GGA-PBE predicts that cubic Li2ScIn intermetallic [Fm-3m, cubic] has an atomic volume of 18 Å³ per atom.
r²SCAN gives PrAu2In [Fm-3m] a volumetric mass density of 11.92 g/cm³, an E_hull (compound itself excluded from the hull) of -30 meV atom⁻¹ and a D(EF) of 0.38 per eV per atom.
PET-OMat, anharmonic (SCPH) (on a structure that the potential relaxed and DFT didn't) predicts that rhombohedral RbNaNiF6 (rubidium sodium nickel fluoride) [R3m, rhombohedral] (temperature: 300) has a static frequency of the softest supercell mode at room temperature from SCPH with an MLIP of -24 cm⁻¹, a static-limit frequency of the lowest-lying mode that doubles the unit cell, from SCPH at room temperature with a machine-learned force field of -24 cm⁻¹, a static SCPH frequency of the lowest zone-center optical mode (when polar) at room temperature using an MLIP of -5 cm⁻¹ and an anharmonicity measure σ^A at room temperature (SCPH, MLIP) of 0.33.
GGA-PBEsol gives monoclinic Rh2IrO6 (rhodium iridium oxide) [C2/m, monoclinic] a logarithmic average phonon frequency ω_log of 45.5 meV and an electron–phonon coupling constant times mean square phonon energy of 524 meV².
r²SCAN gives Ti4Nb2O7 [I4/mmm] a net magnetic moment μ of 0.0 Bohr magnetons per atom.
r²SCAN predicts that orthorhombic La2O3 (lanthanum oxide) [Cmc21, orthorhombic] has an atomic volume of 17 Å³ per atom. Measurements on La2O3 (Ia-3) find a volume of 18.62 Å³/atom (diffraction).
HSE predicts that BiNbO4 [C2] has a computed energy band gap of 3.7 eV. Measurements on BiNbO4 (Pnna) find a band gap of 3.08 eV (powder, diffuse reflectance).
r²SCAN predicts that CsCl-type HoCd has a volumetric mass density of 9.06 g/cm³ and a D(EF) of 0.81 per eV per atom.
optB86b-vdW gives monoclinic CuAuCl2 (copper gold chloride) [C2/c, monoclinic] an atomic volume of 23 Å³ per atom.
r²SCAN gives rhombohedral Bi8Te3 (bismuth telluride) [R-3m, rhombohedral] a bandwidth of hyperbolic dispersion of 0.00 eV, a CIE 1976 a,b chroma of 3, a lightness L* of 90, an a* of -1, a b* component in CIE L*a*b* color space of -2 and a total solar absorptance of a smooth, flat surface of 30 %.
r²SCAN+rVV10 predicts that rhombohedral Na3AuTe2 (sodium gold telluride) [R-3c, rhombohedral] (gap: own, wavelength: 589, thickness: 500) has a birefringence (λ = 589 nm) of 0.924.
r²SCAN, quasi-harmonic to first order predicts that Eu2MgSi2O7 [P-421m] has a mean linear thermal expansion coefficient at room temperature from r2SCAN of 9.1 ×10⁻⁶ K⁻¹, an average linear thermal expansion coefficient from 300 to 1000 K calculated with r2SCAN of 10.3 ×10⁻⁶ K⁻¹, a thermodynamic Gruneisen parameter γth at room temperature from the r2SCAN meta-GGA of 1.20 and a r2SCAN thermal pressure coefficient at room temperature of 2.56 MPa/K.
r²SCAN predicts that rhombohedral LiAlS2 (lithium aluminum disulfide) [R-3m, rhombohedral] has an atomic volume of 16 Å³ per atom.
r²SCAN+rVV10 predicts that Sc [Fm-3m] (no spin) has a volumetric mass density of 3.00 g/cm³, an E_coh of 4.12 eV/atom and a D(EF) of 1.998 per eV per atom. Experimentally, Sc (hcp, P63/mmc) has a cohesive energy of 3.9 eV per atom. Experimentally, Sc (hexagonal, P63/mmc) has a density of 2.99 g/cm³ (298 K).
r²SCAN gives Li6WN4 [P42/nmc] an atomic volume of 10 Å³ per atom.
r²SCAN gives alpha-boron oxide [P3121, trigonal] a high-frequency dielectric constant ε∞ (r2SCAN) of 2.69.
r²SCAN+D4 gives AgICl4 [I4/mcm] an atomic volume of 26 Å³ per atom.
r²SCAN, of the electrons alone, at long wavelengths predicts that cubic Li3AlF6 (lithium hexafluoroaluminate) [Fm-3m, cubic] has an optical anisotropy Δn of 0.000 and an optical refractive index of 1.388. In experiments on Li3AlF6 (Pna21), the refractive index is 1.3714.
HSE predicts that rhombohedral Bi2SnI2 (bismuth tin iodide) [R-3m, rhombohedral] has a computed energy band gap of 0.1 eV.
r²SCAN gives monoclinic ScBO3 (scandium borate) [C2/c, monoclinic] a high-frequency dielectric constant of 3.83, a minimum optical vibrational frequency of 21 cm⁻¹ and a highest zone-centre phonon wavenumber with the longitudinal-optical (LO) correction of 1247 cm⁻¹.
PBEsol, Reuss's bound at 300 K predicts that hexagonal SrCaTl14 intermetallic [P-6m2, hexagonal] has a Reuss lower bound on the bulk modulus at room temperature from GGA-PBEsol of 30.9 GPa.
r²SCAN gives Cs3KHBr5 [P63/m] a high-frequency dielectric constant ε∞ (r2SCAN) of 2.87.
r²SCAN predicts that cubic Ca3Ir4Ga4 intermetallic [I-43m, cubic] has a phonon-limited resistivity at room temperature along the most conductive direction (r2SCAN) of 79.44 uOhm cm.
r²SCAN predicts that BaHSBr [R3m] has a high-frequency dielectric constant of 3.08.